| compound | symmetry | theory | volume per atom [Å³ per atom] | measured |
|---|---|---|---|---|
| Sc7FeBr12 | R-3 | r²SCAN+rVV10 | 26 | - |
| ZrAg2Se2S | C2/m | DFT (r2SCAN) | 24 | - |
| Ir5ScY4 | P4/mmm | DFT (r2SCAN) | 19 | - |
| Ba3Sn2P4 | C2/c | r²SCAN+rVV10 | 32 | Ba3Sn2P4 (P21): volume 30.63 Å³/atom (diffraction) |
| BiAgSrCl6 | P-31c | r²SCAN+rVV10 | 28 | - |
| Bi3Sn3Sb | P-1 | r²SCAN+rVV10 | 31 | - |
| In9Rh4Zr11 | Cmmm | DFT (r2SCAN) | 21 | - |
| BaCs5I8 | I-4 | r²SCAN+rVV10 | 49 | - |
| hexagonal MnFeP | P-62m | DFT (r2SCAN) | 11 | - |
| AgAuTeS3 | P21/m | DFT (r2SCAN) | 23 | - |
| NaK5Br6 | C2/m | r²SCAN+rVV10 | 33 | - |
| D03 SnCu3 | - | DFT (r2SCAN) | 14 | SnCu3 (Cmcm): volume 14.29 Å³/atom (293 K, diffraction) |
| Cu2Pt8Co | C2/m | DFT (r2SCAN) | 14 | - |
| Sr2RhPt3Zn4 | P-4m2 | DFT (r2SCAN) | 19 | - |
| Cu2MnAsO6 | P1 | r²SCAN+U | 10 | - |
| MoTa2Ti | Immm | DFT (r2SCAN) | 17 | - |
| Mn3Zn2O8 | Pmn21 | r²SCAN+U | 10 | - |
| Pu2Rb2O7 | Imma | r²SCAN+U | 17 | - |
| NaCa3Sb2H | Immm | r²SCAN+rVV10 | 25 | - |
| Be2ReTa2 | P4/mbm | DFT (r2SCAN) | 13 | - |
| Ga5Ru6Ti | Cmmm | DFT (r2SCAN) | 14 | - |
| Zn3Au8Cu2 | Cmmm | DFT (r2SCAN) | 17 | - |
| Hf8C5 | R-3m | DFT (r2SCAN) | 15 | - |
| AlBe2RbF8 | R-3m | DFT (r2SCAN) | 14 | - |